Calculated properties

Formula; Symmetry; Case; Theory; max. atomic spin moment ms [μB]; observed
SrRuO3; Imma; -; DFT-HSE06; 1.447; SrRuO3 (Pnma): ordered moment = 1.4 μB (for Ru, at a low temperature, by neutron diffraction, on a powder)
PbS3V; No. 36; spin-polarized, FM; DFT (LDA); 0.793; -